Calculated properties

formula & space group & case & functional & remark & result & experimental value \\
\hline
CdZn5S6 & R3 & - & r2SCAN meta-GGA & - & lattice constant a 6.693 Å; lattice constant c 18.98 Å; density 4.274 g/cm³; mean distance to the nearest neighbour 2.348 Å; mean distance from S to its 4 nearest neighbours 2.371 Å & - \\
monoclinic AgAuTi$_2$ & P2/m, monoclinic & 2 + 2 superlattice & HISS & - & magnetic moment 0.79 μB per atom & - \\
hexagonal Al$_2$GaMn & P6$_3$/mmc, hexagonal & - & r2SCAN meta-GGA & doubtful & volume 15.0 Å³ per atom & - \\
MoWAg2CuAl3 & P4mm & 1 + 1 superlattice & EAM (force field) & - & volume 16.4 Å³ per atom & - \\
hexagonal BaCo$_3$Pb$_2$ & P6/mmm, hexagonal & - & PET-OMat-S (machine-learned potential) & - & elastic constant C44 43.96 GPa; highest zone-centre vibration of the computed cell 215.1 cm⁻¹; Poisson's ratio (Hill average) 0.238; longitudinal speed of sound in a polycrystal 3.371 km/s; transverse speed of sound in a polycrystal 1.976 km/s; elastic Debye temperature 236.2 K & - \\
L10 NiPt & P4/mmm & - & GGA-PBEsol & - & volume 12.8 Å³ per atom & - \\
DyH3 & P63/mmc & - & LDA+U+SOC & - & theoretical band gap 0.00 eV & - \\
cubic Cu$_3$In & Pm-3m, cubic & - & WC & - & density of states within about 0.4 eV of the Fermi level 0.296 states/eV per atom & - \\
rhombohedral BaCa$_2$In$_2$Zn$_2$ & R-3m, rhombohedral & - & r²SCAN+SOC & doubtful: it includes the strain energy of another functional's geometry & formation energy -0.42 eV per atom & - \\
orthorhombic IrNb$_2$PtSi$_2$ & Pmc2$_1$, orthorhombic & 1 + 1 superlattice & HSE06 hybrid DFT & - & theoretical band gap 0.00 eV & - \\
tetragonal CoFeNi$_2$ & P4/mmm, tetragonal & - & PET-OMat-S (machine-learned potential) & - & bulk modulus 188 GPa & - \\
Os$_2$MnCoSn$_8$ & No. 89 & 1 + 1 superlattice & GGA-PBEsol & - & density 10.54 g/cm³; mean distance to the nearest neighbour 2.735 Å; lattice constant a 6.452 Å; lattice constant c 5.465 Å; mean distance from Co to its 10 nearest neighbours 2.736 Å; mean distance from Mn to its 10 nearest neighbours 2.807 Å & - \\
rhombohedral BaCa$_2$Cd$_2$Zn$_2$ & R-3m, rhombohedral & - & PET-MAD-S 1.6 (machine-learned potential) & - & elastic constant C44 14.37 GPa; highest zone-centre vibration of the computed cell 167.0 cm⁻¹; Poisson's ratio (Hill average) 0.320; longitudinal speed of sound in a polycrystal 3.148 km/s; transverse speed of sound in a polycrystal 1.618 km/s; elastic Debye temperature 173.2 K & - \\
CsRbH2Te2 & Pm & 1 + 1 superlattice & DFT-LDA & doubtful: it includes the strain energy of another functional's geometry & formation energy -0.61 eV per atom & - \\
tetragonal ordered Rb$_{0.5}$K$_{0.5}$BaP & P-4m2, tetragonal & 1 + 1 superlattice & HSE06 hybrid DFT & - & hole mass (harmonic mean over directions) 1.193 m_e & - \\
δ-AuSn & - & - & MS0 & - & formation energy -0.30 eV per atom & formation enthalpy = -30.5 kJ/mol (at 273 K, by metal solution calorimetry) \\
orthorhombic BrClCrFIn & Pmmm, orthorhombic & 1 + 1 superlattice & HSE06 hybrid DFT & - & largest spin moment on one atom 3.696 μB & - \\
orthorhombic AgBa$_2$IrS$_4$ & Amm2, orthorhombic & 2 + 2 superlattice & GGA-PBEsol & - & formation energy -1.10 eV per atom & - \\
K6OSe2 & P-3m1 & - & GGA-PBEsol & - & onset of strong absorption (10 per μm) 2.931 eV; reflectance at 589 nm 14.83 %; refractive index at 589 nm 2.244; extinction coefficient at 589 nm 0.119; refractive index at 193 nm 1.150; extinction coefficient at 193 nm 1.294 & - \\
wurtzite zinc monosulfide & P6$_3$mc, hexagonal & - & HISS & - & theoretical band gap 4.00 eV & band gap = 3.91 eV (2H, 2 K, gap at Gamma) \\
TaNbB3 & Amm2 & 1 + 1 superlattice & PET-OMat-S (machine-learned potential) & - & formation energy -0.74 eV per atom & - \\
tetragonal AsBGe$_2$ & I-42d, tetragonal & - & GGA-PBEsol & - & formation energy 0.07 eV per atom & - \\
Mg2Ag2AsP & P4mm & 1 + 1 superlattice & PET-OMAD-S (machine-learned potential) & - & volume 17.9 Å³ per atom & - \\
BaSrCu6Si2 & P21/m & 2 + 2 superlattice & r2SCAN meta-GGA & - & density 6.025 g/cm³; mean distance to the nearest neighbour 2.548 Å; lattice constant a 4.865 Å; lattice constant b 6.139 Å; lattice constant c 12.22 Å; β of the conventional cell 90.24 ° & - \\